[rev-vdW-DF2] ordered Sn0.5Ge0.5S (Pmc21), 2D slab, thickness of 3 layers (remark: doubtful): conduction band minimum below the vacuum level = 3.35 eV
[DFT-PBEsol] KLaHf2O6 (Imm2), (100) surface, film thickness 11.7 Å: conduction band minimum below the vacuum level = 2.18 eV
[HSE06@PBE] Al3As2Sb (P3m1), (11-20) surface, film thickness 4.1 Å: conduction band minimum below the vacuum level = 3.42 eV
[DFT-PBE] WS2 (P63/mmc), 2D slab, thickness of 4 layers: conduction band minimum below the vacuum level = 3.88 eV; vs measured: WS2 (R3m): electron affinity = 3.62 eV (film, 1 layer, inverse photoemission with UPS)